Computed values

CaPd2Sb (Pnma) by r²SCAN → computed band gap 0.00 eV
In2Ga2N3As (R3m, #160) by rev-vdW-DF2 → computed band gap 0.00 eV
Pd2Zn3Al2 (C2/m) by GGA-PBEsol → volume 14.0 Å³ per atom
Rh4InSn6 (I-42m, #121) by GGA-PBEsol → density of states within about 0.4 eV of the Fermi level 0.379 states/eV per atom, shear modulus (Hill average) 46.52 GPa, Young's modulus (Hill average) 123.1 GPa, elastic constant C11 190.9 GPa, elastic constant C12 63.89 GPa, elastic constant C13 83.48 GPa
Rb2TeSe2 (Cmc21, #36) by GGA-PBEsol → hole mass (harmonic mean over directions) 0.492 m_e, shear modulus (Hill average) 11.85 GPa, Young's modulus (Hill average) 29.39 GPa, Poisson's ratio (Hill average) 0.239, longitudinal speed of sound in a polycrystal 2.753 km/s, transverse speed of sound in a polycrystal 1.611 km/s
VCl3 (C2/m, #12), nanosheet, number of layers: 1 by LDA → computed band gap 0.00 eV [experiment: VCl3 (R-3): band gap = 2.08 eV (film, 1 layer, 4.3 K, scanning tunnelling spectroscopy)]
NbCoAs (Pnma), neutral Nb vacancy, 24-atom cell, from the pure elements by r²SCAN → defect formation energy 0.74 eV
Zr2TiNbN4 (P4mm, #99), (1 1 0)-oriented surface, d_slab = 8.9 Å by r²SCAN → surface energy 1.35 J/m²